DFT results

crystal & symmetry & system & functional & result & measured \\
\hline
Pd₅PtSi₃ & #38 & neutral palladium vacancy (V_Pd) (site 2 of 3), 36-atom supercell & PBE & average outward movement of the atoms coordinating the defect site -0.042 Å; maximum atomic displacement in the host lattice 0.299 Å & - \\
ordered Sc₀.₅Ga₀.₅N & #59 & neutral nitrogen antisite on the gallium site (N_Ga), 32-atom supercell & PBE & average outward movement of the atoms coordinating the defect site 0.046 Å; maximum atomic displacement in the host lattice 0.378 Å & - \\
alpha-cristobalite GeO2 & P41212 & Al substituting for Ge, 1 in 8 & PBEsol+D3(BJ) & substitution energy E_sub -0.88 eV & - \\
ordered CdS₀.₅Se₀.₅ & #156 & - & HSEsol & computed band gap 1.52 eV & - \\
SnPt₂Li & #194 & indium dopant on a lithium site (In_Li), substituted fraction x = 1/8 & PBE & cell parameter a 4.497 Å; lattice parameter c 8.368 Å; average distance from the dopant site to its 14 nearest neighbors 3.133 Å; ΔV/V (per-atom volumes) 1.412 % & - \\
Al2Ga4As3I3 & Cm & - & rVV10 & average DOS within approximately ±0.4 eV of the Fermi level 0.181 states/eV per atom & - \\
boron nitride & #187 & - & LDA & computed band gap 4.23 eV & optical gap 6.04 eV (deep-UV cryogenic micro-photoluminescence of the exciton) \\
SnInLiO₄ & #26 & neutral lithium vacancy (V_Li), 28-atom supercell & PBEsol & computed largest eigenvalue gap in the neighborhood of the Fermi level 1.580 eV; computed energy gap between occupied and unoccupied states 0.000 eV & - \\